Computed values

According to PET-OMat-S (machine-learned potential), Cd4HgZnTe6 (P3m1) (+3% uniaxial strain along [0001]) has a volume per atom of 35.9 Å³/atom.
At the r2SCAN meta-GGA level, Ni2AgS4 (No. 10) (-1.6% isotropic strain within the (001) plane) shows a density of states N(E) averaged over approximately EF ± 0.4 eV of 0.358 states/eV per atom, an energy difference ΔE with respect to the unstrained lattice of 3.793 meV per atom and an average of the two in-plane principal stresses (tension taken as positive) of -2.078 GPa.
At the HSE06+D3(BJ) level, GeF4 (I-43m) (at 2 GPa) shows a computed minimum direct band gap of 8.204 eV.
According to PET-MAD-S 1.6 (machine-learned potential), MgSn2ZnTe4 (No. 10) has a heat of formation of -0.43 eV per atom.
According to HSE06 hybrid DFT, MgHg4Zn3S8 (No. 156) has a volume per atom of 23.3 Å³/atom.
At the HSE06 hybrid DFT level, K2CdSi (Cmcm) shows a computed band gap of 0.47 eV.
At the HSE06 hybrid DFT level, YCuSnS3 (No. 11) (-1.5% isotropic strain within the (001) plane) shows a computed minimum direct band gap of 2.333 eV, an energy difference ΔE with respect to the unstrained lattice of 2.654 meV per atom and an average of the two in-plane principal stresses (tension taken as positive) of -1.308 GPa.
At the WC level, Ca3Fe2O5Cl2 (No. 139) shows a density of states N(E) averaged over approximately EF ± 0.4 eV of 0.325 states/eV per atom, a spin polarization near the Fermi level of -26.92 % and a largest on-site spin moment of 3.358 Bohr magnetons.
At the r2SCAN meta-GGA level, Cu2VGaO4 (P-6m2) (on the lattice of Cu2AlGaO4) shows a net spin moment of 0.25 Bohr magnetons per atom.
According to DFT (PBEsol), MoNiCuAl (P4mm) (-2% biaxial strain in the (100) plane) has a volume per atom of 12.4 Å³/atom.
At the PET-OMAD-S (machine-learned potential) level, Sr2Pd2Ag (No. 127) shows a wavenumber of the lowest-lying optical phonon at the Brillouin zone centre (negative if imaginary) of 44.98 cm^-1.
According to PBEsol+SOC, Sr2DyBiO6 (No. 225) (under 4 GPa) has a density of states N(E) averaged over approximately EF ± 0.2 eV of 0.372 states/eV per atom, a largest on-site spin moment of 4.805 Bohr magnetons and a maximum absolute local orbital moment of 2.164 Bohr magnetons.
According to r2SCAN meta-GGA, Nb2NiBi (No. 11) (+1% isotropic strain within the (010) plane) has a computed band gap of 0.00 eV.
At the HSE06 hybrid DFT level, Pb2SnZnSe4 (No. 123) (remark: doubtful: it includes the strain energy of another functional's geometry) shows a heat of formation of -0.46 eV per atom.
Experimentally, SiO2 (P3221) has a volume of 12.56 Å³/atom (298 K, diffraction). At the DFT (PBEsol) level, SiO2 (No. 62) shows a volume per atom of 11.8 Å³/atom.
At the rev-vdW-DF2 level, Te2I (No. 12) shows a G_Hill of 8.13 GPa, an aggregate Young's modulus Y (VRH) of 21.34 GPa and a Hill-averaged Poisson ratio of 0.313.
At the HSE06 hybrid DFT level, Sc3Cu2Li (No. 123) shows a computed band gap of 0.00 eV.
At the optB86b-vdW level, NbW3Co8 (No. 115) shows a computed band gap of 0.00 eV.
According to r2SCAN meta-GGA, Sr2TaNO3 (No. 71) (under biaxial strain of +3% in the (001) plane, other dimensions fixed) (remark: doubtful: two programs disagree under PBEsol) has an energy difference ΔE with respect to the unstrained lattice of 27.35 meV per atom.
At the r2SCAN meta-GGA level, Ti3Ir4 (No. 139) shows a heat of formation of -0.54 eV per atom.
At the HISS level, LaNiO2 (No. 123) (uniaxially strained by +2.4% along [001], zero transverse strain) shows a net spin moment of 0.25 Bohr magnetons per atom.
At the optB88-vdW level, CoNi3Cu2 (No. 164) shows a net spin moment of 0.51 Bohr magnetons per atom.
At the r2SCAN meta-GGA level, FeSn8 (No. 189) shows a computed band gap of 0.00 eV.
At the r2SCAN meta-GGA level, CoGaGe (No. 129) shows a net spin moment of 0.22 Bohr magnetons per atom.